{"compound": "KH2N", "space_group": "I-4", "method": "hybrid DFT (HSE06)", "theoretical smallest direct gap [eV]": 3.059}
{"compound": "ordered Mg0.5Cd0.5Se", "space_group": "R3m", "system": "with the lattice vectors of MgZnSe2", "method": "DFT-PBEsol", "theoretical smallest direct gap [eV]": 1.525}
{"compound": "hafnium dioxide (HfO2)", "space_group": "Pca21", "method": "DFT-PBEsol", "theoretical smallest direct gap [eV]": 4.449, "lab value": "HfO2 (monoclinic, P21/c): smallest direct gap = 5.61 eV (powder, 300 K, diffuse reflectance)"}
{"compound": "lithium indium telluride (LiInTe2)", "space_group": "P3m1", "system": "under biaxial strain of +0.75% in the (0001) plane", "method": "B3LYP", "theoretical smallest direct gap [eV]": 0.981, "lab value": "unstrained LiInTe2 (chalcopyrite, I-42d): band gap = 1.46 eV"}